1. ZnPd₄Sr₂Ge₃ (P4̄m2): LAK density of states within about 0.2 eV of the Fermi level 0.484 states/eV per atom
2. YbAu2 (P6/mmm): DFT (r2SCAN) volume 21 Å³/atom; vs measured: YbAu2 (I4/mmm): volume = 19.53 Å³/atom (diffraction)